Simulation summary

Formula & Symmetry & System & Theory & Work function φ [eV] & lab value \\
\hline
face-centered cubic Pd & - & (001) slab, slab thickness = 7.7 Å & DFT (PBE) & 4.94 & Pd (Fm-3m): work function 5.12 eV (given as minus the chemical potential of the bulk metal) \\
simple cubic Ge & - & (001) slab, slab thickness = 16.3 Å & RPBE & 4.00 & Ge (diamond, Fd-3m): work function 4.7 eV ((001) face, UPS) \\
hexagonal close-packed Ru & - & (10$\bar{1}$0) slab, slab thickness = 11.6 Å & DFT (PBEsol) & 4.92 & work function 4.6 eV (single crystal, (10-10) face, recommended from several methods) \\
hcp Pb & P63/mmc & (0001) surface, 8.7 Å film & DFT (PBEsol) & 4.16 & Pb (Fm-3m): work function 4.02 eV (mean of literature values) \\
Pt2GeSi & Pmn21 & (100) surface, 7.3 Å film & DFT (PBEsol) & 4.88 & - \\
orthorhombic WP & - & (001) slab, slab thickness = 9.4 Å & DFT (PBE) & 4.83 & - \\
ZrTiC$_2$ & Pmmn & (010) slab, slab thickness = 6.8 Å & DFT (PBE) & 4.05 & - \\
AlCu & C2/m & (100) slab, slab thickness = 11.3 Å & DFT-LDA & 4.79 & - \\